Crystal & Symmetry & Theory & Result & measured \\
\hline
rock-salt yttrium monosulfide & Fm-3m & DFT (PBE) & volume 21.1 Å³/atom & volume 20.65 Å³/atom (diffraction) \\
InNaS & P4/mmm & DFT-LDA & calculated band gap 0.00 eV & - \\